barium gadolinium indium telluride Ba2GdInTe5 [No. 36], geometry: r2SCAN-rVV10
functional: r2SCAN+rVV10 with independent particles and HSE06's gap, where absorption reaches 1 per μm
calculated optical bandgap: 1.51 eV

SbSBr [Pnma], on the r2SCAN+rVV10 structure
functional: G0W0 and the Wannier-Mott model, for the lowest exciton, which may be dark or indirect
remark: estimated for the indirect exciton, with the direct one at 2.72 eV, and with the binding by the Wannier–Mott model
calculated optical bandgap: 2.55 eV
experiment: optical gap = 2.22 eV (optical absorption)

Tl6SI4 [No. 128], geometry: r2SCAN-rVV10
functional: r2SCAN+rVV10 with independent particles and HSE06's gap, where absorption reaches 1 per μm
calculated optical bandgap: 2.22 eV
experiment: band gap = 2.04 eV (direct)

Ca5B3O9F [No. 8], with r2SCAN cell and atomic positions
functional: r2SCAN with independent particles and HSE06's gap, where absorption reaches 1 per μm
calculated optical bandgap: 6.98 eV

hexagonal lithium iodate, with r2SCAN cell and atomic positions
functional: r2SCAN with spin-orbit coupling, by independent particles and with the shift to HSE06's gap, where absorption reaches 1 per μm
calculated optical bandgap: 5.20 eV
experiment: band gap = 4.43 eV (experimental indirect gap at room temperature)

scheelite-type BaMoO4 [I41/a], on the r2SCAN structure
functional: r2SCAN with independent particles and HSE06's gap, where absorption reaches 1 per μm
calculated optical bandgap: 5.69 eV
experiment: optical gap = 4.3 eV (scheelite, powder, solid-state synthesis at 900 C, crystallite size 154 nm, UV-Vis absorption)

yttrium molybdenum oxide Y2Mo4O15 [No. 14], with r2SCAN cell and atomic positions
functional: r2SCAN with independent particles and HSE06's gap, where absorption reaches 1 per μm
remark: by direct transitions alone, 0.09 eV above the indirect gap
calculated optical bandgap: 4.90 eV
experiment: optical gap = 3.5 eV (roughly, from a Tauc plot for an indirect gap, at an unstated temperature, by diffuse reflectance, on a powder)

EuK2GeSe5 [No. 14], geometry: r2SCAN-rVV10
functional: r2SCAN+rVV10 with independent particles and HSE06's gap, where absorption reaches 1 per μm
calculated optical bandgap: 1.76 eV
experiment: band gap = 1.84 eV (monoclinic)

copper diphosphide [No. 14], with r2SCAN cell and atomic positions
functional: r2SCAN with independent particles and HSE06's gap, where absorption reaches 1 per μm
calculated optical bandgap: 1.91 eV
experiment: band gap = 1.55 eV (optical absorption edge at room temperature)

Cs2In2Te6O16 [No. 2], with r2SCAN cell and atomic positions
functional: r2SCAN with independent particles and HSE06's gap, where absorption reaches 1 per μm
remark: by direct transitions alone, 0.08 eV above the indirect gap
calculated optical bandgap: 4.44 eV

Zn3In2S6 [P3m1], on the r2SCAN+rVV10 structure
functional: r2SCAN+rVV10 with independent particles and HSE06's gap, where absorption reaches 1 per μm
calculated optical bandgap: 0.83 eV
experiment: band gap = 2.74 eV (powder, diffuse reflectance)

wurtz-stannite CdLi2GeS4, with r2SCAN cell and atomic positions
functional: r2SCAN with independent particles and HSE06's gap, where absorption reaches 1 per μm
calculated optical bandgap: 3.55 eV
experiment: band gap = 3.1 eV